First-principles data

compound & symmetry & case & theory & computed smallest direct gap [eV] & experimental value \\
\hline
Sn4SSe7 & Cm & sheet, 1 layer & DFT (PBEsol) & 0.874 & - \\
Ag2ClBr & Fmm2 & (100) surface, 5.6 Å film & r2SCAN meta-GGA & 2.288 & - \\
Pb5SnS6(110) & P2/m & 10.8 Å slab & HSE06 hybrid DFT & 1.157 & - \\
scheelite-type CaMoO4 & I41/a & - & r2SCAN+rVV10 & 3.768 & band gap 4.5 eV (tetragonal scheelite, single crystal, optical absorption) \\
SiO2 & P21/c & - & HSE06 hybrid DFT & 7.503 & SiO2 (P42/mnm): optical gap 8.75 eV (single crystal, 290 K, optical absorption threshold) \\
CsRbAuCl(11-20) & R3m & 14.4 Å slab & HSE06 hybrid DFT & 3.138 & - \\
LaTlSSe(11-20) & R3m & 6.4 Å slab & DFT (PBEsol) & 1.378 & - \\
Hg2STe & I-42d & (110) surface, 6.6 Å film & HSE06 hybrid DFT & 1.521 & - \\